Calculated properties

Nb12InAl3 (space group Pmmm, No. 47), +0.75% uniaxial strain along [010] by r2SCAN → length of lattice vector a 5.192 Å, b-axis length 5.275 Å, unit-cell edge length c 10.37 Å, ρ 7.663 g/cm3, mean NN distance 2.614 Å, smallest first-neighbour distance of niobium 2.489 Å
Mn3Ge (space group P6_3/mmc, No. 194) by PBEsol → length of lattice vector a 5.085 Å, unit-cell edge length c 4.108 Å, ρ 8.571 g/cm3, mean NN distance 2.478 Å, smallest first-neighbour distance of germanium 2.543 Å, largest Ge–ligand distance in the first coordination shell 2.554 Å [observed: a = 5.36, c = 4.32 Å (hexagonal DO19)]
TlMgSbBr6 (space group P312, No. 149), at 1 GPa by HSE06 → length of lattice vector a 7.062 Å, unit-cell edge length c 7.040 Å, ρ 4.532 g/cm3, mean NN distance 2.748 Å, smallest first-neighbour distance of antimony 2.794 Å, largest Sb–ligand distance in the first coordination shell 2.794 Å
W3Co2Al3 (space group P-62m, No. 189), +1.2% biaxial strain in the (11-20) plane by r2SCAN → length of lattice vector a 6.997 Å, unit-cell edge length c 2.752 Å, ρ 10.82 g/cm3, mean NN distance 2.578 Å, smallest first-neighbour distance of cobalt 2.541 Å, largest Co–ligand distance in the first coordination shell 2.752 Å
PtCoCu6 (space group P4/mmm), +1.6% biaxial strain in the (001) plane by PBEsol → length of lattice vector a 3.693 Å, unit-cell edge length c 6.944 Å, ρ 11.14 g/cm3, mean NN distance 2.509 Å, smallest first-neighbour distance of copper 2.483 Å, largest Cu–ligand distance in the first coordination shell 2.611 Å
FeCo2PtN (space group P4/mmm), -1% biaxial strain in the (001) plane by PBEsol → length of lattice vector a 3.701 Å, unit-cell edge length c 3.848 Å, ρ 12.06 g/cm3, mean NN distance 2.019 Å, smallest first-neighbour distance of iron 1.924 Å, largest Fe–ligand distance in the first coordination shell 1.924 Å
VCoNiSi3 (space group R3m, No. 160) by r2SCAN → length of lattice vector a 3.778 Å, unit-cell edge length c 18.87 Å, ρ 5.401 g/cm3, mean NN distance 2.316 Å, smallest first-neighbour distance of silicon 2.316 Å, largest Si–ligand distance in the first coordination shell 2.664 Å
Ti5Al11 (space group P4mm, No. 99) by PBEsol → length of lattice vector a 3.892 Å, unit-cell edge length c 16.38 Å, ρ 3.588 g/cm3, mean NN distance 2.743 Å
GeSiC (space group Ima2, No. 46), at 6 GPa by r2SCAN → length of lattice vector a 2.574 Å, b-axis length 5.153 Å, unit-cell edge length c 11.72 Å, ρ 4.818 g/cm3, mean NN distance 1.847 Å, smallest first-neighbour distance of silicon 1.901 Å
Ca2SnO4 (space group Pbam) by HSE06 → length of lattice vector a 5.746 Å, b-axis length 9.757 Å, unit-cell edge length c 3.266 Å, ρ 4.767 g/cm3, mean NN distance 2.153 Å, smallest first-neighbour distance of oxygen 2.025 Å [observed: a = 5.754, b = 9.702, c = 3.266 Å (diffraction, on the paper's own axes)]
Ti3VFe4 (space group P4/mmm, No. 123) by PBEsol → length of lattice vector a 2.899 Å, unit-cell edge length c 11.60 Å, ρ 7.116 g/cm3, mean NN distance 2.498 Å
UFe4Si4 (space group I4/m), +3.6% biaxial strain in the (001) plane by PBEsol (remark: not the ground state) → length of lattice vector a 7.835 Å, unit-cell edge length c 3.995 Å, ρ 7.770 g/cm3, mean NN distance 2.356 Å, smallest first-neighbour distance of uranium 3.194 Å, (001) out-of-plane strain -3.317 %
Ge5Si3 (space group P-4m2, No. 115) by r2SCAN → length of lattice vector a 3.949 Å, unit-cell edge length c 11.14 Å, ρ 4.277 g/cm3, mean NN distance 2.408 Å
RbClF (space group I4/mmm, No. 139) by HSE06 → length of lattice vector a 4.022 Å, unit-cell edge length c 19.08 Å, ρ 3.011 g/cm3, mean NN distance 2.431 Å
AuAg8 (space group I4/mmm, No. 139), +1.5% biaxial strain in the (001) plane by r2SCAN → length of lattice vector a 8.865 Å, unit-cell edge length c 4.003 Å, ρ 11.19 g/cm3, mean NN distance 2.891 Å, smallest first-neighbour distance of silver 2.891 Å, largest Ag–ligand distance in the first coordination shell 2.958 Å
Ag9Au (space group Pmmm, No. 47) by r2SCAN (remark: doubtful: the k-mesh, or the interpolation on it, may be too coarse) → length of lattice vector a 2.934 Å, b-axis length 4.017 Å, unit-cell edge length c 14.70 Å